Compound, Symmetry, System, Functional, Remark, Result, observed
bcc aluminum, -, -, r2SCAN, -, a 3.184 Å; calculated density 2.775 g/cm3; average nearest-neighbour interatomic distance 2.758 Å; distance from aluminum to the closest atom in its first coordination shell 2.758 Å; maximum distance from Al to its first-shell neighbors 2.758 Å, Al (Fm-3m): density 2.71 g/cm³ (rolled)
Ru5Mo, Cmmm, external pressure of 6 GPa, PBEsol, -, average volume per atom 13 A^3/atom, -
Si2PN3, P21, -, HSE06, -, calculated band gap E_g 3.1 eV, -
AuZn2Pd, P4/mmm, -, PBEsol, -, electronic DOS in a window of about ±0.2 eV centered on the Fermi energy 0.313 states/eV per atom; Fermi velocity averaged over the Fermi surface 10.06 10⁵ m/s; Voigt–Reuss–Hill shear modulus 23.30 GPa; Young's modulus (Voigt–Reuss–Hill average) 66.55 GPa; single-crystal elastic constant C11 157.4 GPa; single-crystal elastic constant C12 155.8 GPa, -
PtLiRbF6, P-31c, -, PET-MAD-S 1.6 (machine-learned potential), -, Voigt–Reuss–Hill shear modulus 14.05 GPa; Young's modulus (Voigt–Reuss–Hill average) 36.24 GPa; highest Γ-point phonon frequency of the simulation cell 622.2 cm-1; relative energy vs. P312 ordering -1.038 meV per atom; ν_VRH 0.289; polycrystalline longitudinal sound velocity 3.243 km/s, -
Pt3Co3ReMn2V3, P-1, "biaxial ε_∥ = -0.75%, (100) plane", r2SCAN, doubtful, total magnetic moment per atom 0.6 μB per atom, -
Ga2ZrHf, C2, "-4.5% biaxial strain in (100), no Poisson relaxation", SevenNet-0 (machine-learned potential), -, elastic strain energy 66.68 meV per atom; mean in-plane normal stress in the tension-positive convention -13.74 GPa, -
SnAl2SrBa2Se9, P-3m1, -, r2SCAN, -, calculated density 5.163 g/cm3; average nearest-neighbour interatomic distance 2.735 Å; a 7.235 Å; c-axis length 8.839 Å; Se-site bond length averaged over the 2 nearest neighbours 2.557 Å, -
SnU, Pm-3m, -, r2SCAN, -, average volume per atom 27 A^3/atom, -
CdS, R3m, at 3 GPa, Stillinger-Weber (force field), -, average volume per atom 24 A^3/atom, CdS (F-43m) at ambient pressure: volume 24.81 Å³/atom (diffraction)
Mo5Ag3, Cmm2, -, PET-OMat-S (machine-learned potential), -, heat of formation 0.3 eV atom⁻¹, -
AuInRb2H6, I4/mmm, -, PET-MAD-S 1.6 (machine-learned potential), -, Voigt–Reuss–Hill shear modulus 25.44 GPa; Young's modulus (Voigt–Reuss–Hill average) 60.06 GPa; single-crystal elastic constant C11 86.27 GPa; single-crystal elastic constant C12 17.48 GPa; single-crystal elastic constant C13 16.70 GPa; single-crystal elastic constant C33 34.10 GPa, -
hexagonal vanadium diboride, -, -, PBEsol, -, average volume per atom 8 A^3/atom, volume 7.82 Å³/atom (diffraction)
CoPTe, P213, -, r2SCAN, -, calculated density 7.293 g/cm3; average nearest-neighbour interatomic distance 2.384 Å; a 5.829 Å; Te-site bond length averaged over the 4 nearest neighbours 2.519 Å, -
Pb2ScLiO6, R3, -, HSE06, doubtful: it includes the strain energy of another functional's geometry, heat of formation -1.7 eV atom⁻¹, -
Zn5Be2S7, R3m, -, PBEsol, -, reciprocal of the direction-averaged inverse hole effective mass 0.513 m_0, -